Simulation summary

* ordered Ge₀.₇₅Sn₀.₂₅ (R3m): LAK D(E) averaged from about 0.2 eV below to about 0.2 eV above E_F 0.014 states/eV per atom
* VZrHf₂O₈ (Cmmm), biaxial ε_∥ = -2.4%, (001) plane: SCAN largest atomic spin magnetic moment 0.980 μ_B
* AuScGe (P6₃mc), P = 15 GPa: DFT (PBE) (remark: doubtful) D(E) averaged from about 0.2 eV below to about 0.2 eV above E_F 0.200 states/eV per atom
* SnHfSe₄ (Cmmm): PET-MAD-S 1.6 (machine-learned potential) average volume per atom 26.5 A^3/atom
* ordered Sn₀.₂₅Si₀.₇₅O₂ (C2): PET-OMat-S (machine-learned potential) average volume per atom 16.3 A^3/atom
* Cu₂CdCa₃O₆ (P2/m): DFT-LDA average volume per atom 12.0 A^3/atom
* ordered InP₀.₅As₀.₂₅Sb₀.₂₅ (Pm), under uniaxial strain of -0.75% in the [001] direction: DFT (PBEsol) calculated VBM–CBM gap 0.00 eV
* AlMn₃Ge (Pm3̄m), P = 10 GPa: DFT (r2SCAN) D(E) averaged from about 0.2 eV below to about 0.2 eV above E_F 0.541 states/eV per atom, near-E_F spin polarization -8.50 %, largest atomic spin magnetic moment 3.620 μ_B
* cubic dititanium carbide, biaxial ε_∥ = -2%, (001) plane: GFN1-xTB (tight binding) average volume per atom 12.4 A^3/atom
* NiFeO₂ (C2/m), +1% [010] uniaxial strain, lateral dimensions fixed: DFT (PBEsol) largest atomic spin magnetic moment 3.324 μ_B, energy relative to the unstrained structure 0.641 meV/atom, longitudinal stress in uniaxial tension (+) or compression (−) 2.344 GPa
* ordered SnS₀.₅Se₀.₅, isolated sheet, uniaxial ΔL/L_0 = +0.8% along the in-plane direction orthogonal to a shortest lattice vector: LAK electron affinity χ 3.06 eV
* Rh (Fm-3m): DFT (PBE) stiffness matrix element C44 187.1 GPa, transverse elastic wave velocity in the polycrystal 3.567 km s⁻¹, θ_D^el 488.4 K [measured: C44 = 184 GPa (single crystal), transverse speed of sound = 3470 m/s, Debye temperature = 480 K (0 K)]
* PdIr₂ (I4/mmm): PET-OMAD-S (machine-learned potential) average volume per atom 14.2 A^3/atom
* ordered Ge₀.₅Si₀.₅O₂ (C222₁): DFT (PBEsol) average volume per atom 14.6 A^3/atom
* PbBi₂Ba (P4/mmm): BLYP stiffness matrix element C33 46.67 GPa, stiffness matrix element C44 13.97 GPa, Poisson's ratio (Hill) 0.372, longitudinal acoustic velocity (polycrystalline average) 2.218 km s⁻¹, transverse elastic wave velocity in the polycrystal 1.003 km s⁻¹, θ_D^el 99.78 K
* AlInO₃ (P6₃/mmc): GW (G₀W₀@PBEsol) calculated VBM–CBM gap 4.10 eV
* ScInN2 (P4/mmm): DFT (r2SCAN) B_0 198 GPa
* ordered Mg₀.₂Hg₀.₈S (I4̄m2): DFT (r2SCAN) frequency of the lowest Γ-point optical mode (negative values denote imaginary frequencies) 18.34 cm⁻¹
* NbOBr3 (C2/m), on the lattice of PaOBr3: r²SCAN+D3(BJ) (remark: without LO-TO splitting) ω_max(Γ) 649 cm⁻¹
* ReTiS₃Se (P3m1): PBE+D3(BJ) a 3.287 angstrom, cell parameter along the c axis 23.39 angstrom, crystal density 6.209 g/cc, average nearest-neighbor distance 2.425 angstrom, minimum first-shell distance around Ti 2.401 angstrom, distance from Ti to its farthest first-shell neighbor 2.539 angstrom
* Ca₂OsNaO₆ (Fm3̄m): DFT (PBE) E_f -1.79 eV/atom
* marcasite iron ditelluride (Pnnm): AM05 average volume per atom 20.3 A^3/atom [measured: volume = 21.44 Å³/atom (diffraction)]
* GaAl5As6 (Pmm2), +2% uniaxial strain along [010], other dimensions held: DFT-LDA m_e* 0.16 mₑ
* lanthanum orthoferrite (R3̄c), FM ordering: WC (remark: doubtful: it includes the strain energy of another functional's geometry) E_f -2.45 eV/atom [measured: LaFeO3 (Pnma): formation enthalpy = -1374 kJ/mol (298 K)]
* ZrTi₂SrO₆ (P4/mmm), P = 16 GPa: DFT (PBE) a 3.805 angstrom, cell parameter along the c axis 7.556 angstrom, crystal density 5.625 g/cc, average nearest-neighbor distance 2.037 angstrom, minimum first-shell distance around Sr 2.691 angstrom, distance from Sr to its farthest first-shell neighbor 2.815 angstrom
* ordered W₀.₅Mo₀.₅S₀.₅Se₁.₅ (P3m1), under uniaxial strain of +1% in the [112̄0] direction: GFN1-xTB (tight binding) average volume per atom 18.9 A^3/atom
* molybdenum triselenide (Imma): DFT (PBEsol) D(E) averaged from about 0.4 eV below to about 0.4 eV above E_F 0.635 states/eV per atom
* 2H-Si₀.₅Ge₀.₅: GFN1-xTB (tight binding) B_0 76 GPa
* GaTa₂C MAX phase, under uniaxial strain of -0.5% in the [0001] direction: DFT (PBE) a 3.127 angstrom, cell parameter along the c axis 13.56 angstrom, crystal density 12.83 g/cc, average nearest-neighbor distance 2.341 angstrom, minimum first-shell distance around C 2.183 angstrom, distance from C to its farthest first-shell neighbor 2.183 angstrom [measured: unstrained GaTa2C (MAX phase, P63/mmc): a = 3.1, c = 13.57 Å; unstrained GaTa2C (P63/mmc): density = 13.05 g/cm³ (theoretical density from lattice parameters)]
* Al2CO (P-6m2), at 3 GPa: DFT (PBEsol) average volume per atom 10.3 A^3/atom
* ordered Ga₀.₅Al₀.₅N (P3m1), biaxial ε_∥ = -1.2%, (0001) plane: LAK calculated VBM–CBM gap 3.47 eV
* ordered Cd₀.₅Zn₀.₅Se (R3m), +3% equibiaxial strain in (0001), other strain components zero: PET-OMAD-S+D3(BJ) (machine-learned potential) (remark: without LO-TO splitting) ω_max(Γ) 206 cm⁻¹